Crystal; Symmetry; Theory; Atomic volume [Å3/atom]; measured
SrYFeO4; Pmma; r2SCAN+U; 14; -
sodium antimonate; Im-3; DFT (r2SCAN); 11; NaSbO3 (R-3): volume 12.92 Å³/atom (diffraction)